r2SCAN predicts that fluorite-type purple gold (biaxially strained by +1.2% in the (001) plane) has a mean atomic volume of 18.3 Å3/atom. In the lab, unstrained AuAl2 (Fm-3m) shows a volume of 18.00 Å³/atom (diffraction). PBEsol predicts that Rb₂LaScS₄ (space group P2/m) has a mean atomic volume of 26.7 Å3/atom. WC gives TiGeP₂O (space group Cc) (remark: doubtful: this method may have relaxed the cell to another structure than the given one) a mean atomic volume of 18.9 Å3/atom. PBEsol gives SrRuNiO₆ (space group P312) a mean atomic volume of 12.8 Å3/atom. r2SCAN predicts that RbLaSnBr₆ (space group P312) has a mean atomic volume of 41.8 Å3/atom. SevenNet-l3i5 (machine-learned potential) predicts that BaZnGa (space group P6̄m2) has a mean atomic volume of 29.6 Å3/atom. BEEF-vdW predicts that Sr2ZnCdO2Se2 (space group Cm) has a mean atomic volume of 23.5 Å3/atom. PET-OMat-S (machine-learned potential) gives chalcopyrite CuBSe₂ (biaxially strained by -3% in the (100) plane) a mean atomic volume of 16.7 Å3/atom. AFQMC gives beryllia (space group F4̄3m) a mean atomic volume of 6.9 Å3/atom. Experiment gives BeO (P63mc) a volume of 6.90 Å³/atom (diffraction). MACE-MPA-0 (machine-learned potential) predicts that MgGeZn2SO3 (space group Pmm2) has a mean atomic volume of 17.2 Å3/atom. LDA gives delafossite silver aluminum oxide (space group R3̄m) a mean atomic volume of 10.6 Å3/atom. In experiments on AgAlO2 (P63/mmc), the volume is 11.09 Å³/atom (diffraction). PBEsol predicts that ordered RbCl₀.₂₅Br₀.₇₅ (space group Pm3̄m) has a mean atomic volume of 38.9 Å3/atom. LDA gives In₃AlP₂Sb₂ (space group Cmm2) a mean atomic volume of 27.7 Å3/atom. r2SCAN predicts that AuAgCl₆ (space group R3̄) (biaxially strained by -0.5% in the (0001) plane) has a mean atomic volume of 24.2 Å3/atom. HSE06 gives Ga₂Sb₂TeS₃Se₂ (space group P1) a mean atomic volume of 30.0 Å3/atom. HSE06 predicts that WNbCSn (space group P6̄m2) has a mean atomic volume of 15.1 Å3/atom. GAM gives TiTa₂Ru (space group I4/mmm) a mean atomic volume of 16.6 Å3/atom. r2SCAN predicts that Tl4GeSb2Te (space group I-42m) has a mean atomic volume of 36.4 Å3/atom. r2SCAN predicts that Cr5Al (space group P4/mmm) (remark: doubtful) has a mean atomic volume of 13.2 Å3/atom. PBEsol gives AlBNP (space group Pmc21) a mean atomic volume of 11.5 Å3/atom. PET-OMat-S (machine-learned potential) predicts that cadmium metaborate (space group Cccm) ([100] axis strained uniaxially by +1.6%) has a mean atomic volume of 9.9 Å3/atom. MACE-MPA-0 (machine-learned potential) gives HfAu₃ (space group I4/mmm) a mean atomic volume of 18.3 Å3/atom. rMS-RPBEl gives HfCoZn (space group Cmcm) a mean atomic volume of 14.8 Å3/atom. r2SCAN predicts that Ti₃In (space group Pmmn) has a mean atomic volume of 18.0 Å3/atom. PET-OMAD-S (machine-learned potential) gives Ba₂LaNbO₆ (space group I4/m) ([100] axis strained uniaxially by +0.8%) a mean atomic volume of 16.1 Å3/atom. Measurements on unstrained Ba2LaNbO6 (C2/m) find a volume of 15.61 Å³/atom (300 K, diffraction). rVV10 gives ordered Zr₀.₅Ti₀.₅Se₂ (space group P2/m) ([010] axis strained uniaxially by -3%) a mean atomic volume of 23.8 Å3/atom. When unstrained Zr0.5Ti0.5Se2 (P2/m) is measured, the volume is 23.13 Å³/atom (diffraction). HSE03 predicts that RuNi2Cu (space group P-6m2) (-0.5% biaxial strain in the (11-20) plane) has a mean atomic volume of 11.7 Å3/atom. MACE-MPA-0 (machine-learned potential) gives ordered Al₀.₅In₀.₅O (space group I4mm) ([110] axis strained uniaxially by +2%) a mean atomic volume of 15.7 Å3/atom. LDA predicts that TiHf₂O₆ (space group P3̄1m) has a mean atomic volume of 11.1 Å3/atom. SevenNet-l3i5 (machine-learned potential) gives ordered Sc₀.₅Al₀.₅N (space group Pmmn) ([100] axis strained uniaxially by +1.5%) a mean atomic volume of 10.1 Å3/atom. SG4 gives Li₂Al (space group Cmmm) a mean atomic volume of 16.0 Å3/atom. PBEsol predicts that NaZnSeH (space group R-3m) (+1.5% biaxial strain in the (11-20) plane) has a mean atomic volume of 18.4 Å3/atom.